| Compound | Space group | Case | Theory | Volume [Å3/atom] | experiment |
|---|---|---|---|---|---|
| Ru₂Mo | I4/mmm | - | r²SCAN | 14.3 | - |
| 3C-SiC | F4̄3m | -2% uniaxial strain along [001] | PBEsol | 10.3 | unstrained SiC (F-43m): volume 10.35 Å³/atom (diffraction) |
| WMo | P4/nmm | - | MS2 | 15.5 | - |
| cubic TiH₂ | - | - | CHGNet 0.3.0 (machine-learned potential) | 7.2 | volume 7.42 Å³/atom (diffraction) |
| Nb3In | Pm-3n | - | r²SCAN | 18.7 | volume 18.64 Å³/atom (diffraction) |
| B2 RhAl | Pm-3m | - | PBE | 13.5 | - |
| AlBN₂ | R3m | +0.8% biaxial strain in the (0001) plane | SevenNet-0 (machine-learned potential) | 8.3 | - |
| cubic BAs | F-43m | +3% biaxial strain in the (001) plane | GFN1-xTB (tight binding) | 13.6 | unstrained BAs (F-43m): volume 13.63 Å³/atom (diffraction) |
| AlIn₂Sb₂As | I4̄m2 | - | PBEsol | 30.6 | - |
| γ-TiCu | P4/nmm | at 3 GPa | r²SCAN | 13.8 | TiCu (P4/nmm) at ambient pressure: volume 14.22 Å³/atom (diffraction) |
| ordered Ga₀.₅Al₀.₅P | P3m1 | at 4 GPa | PET-OMAD-S+D3(BJ) (machine-learned potential) | 18.9 | - |
| MgZnO2 | R-3m | +1.5% biaxial strain in the (11-20) plane | PBEsol | 9.7 | - |
| fcc VH₂ | - | - | PET-OMAD-S (machine-learned potential) | 6.0 | volume 6.49 Å³/atom (diffraction) |
| W3Mo2 | I4/mmm | - | SevenNet-0 (machine-learned potential) | 16.1 | - |
| rock-salt TiN | Fm-3m | at 6 GPa | PBEsol | 9.1 | TiN (Fm-3m) at ambient pressure: volume 9.51 Å³/atom (diffraction) |
| alpha-Sn | Fd3̄m | -1% biaxial strain in the (001) plane | PET-OMAD-S (machine-learned potential) | 34.5 | unstrained Sn (Fd-3m): volume 34.19 Å³/atom (diffraction) |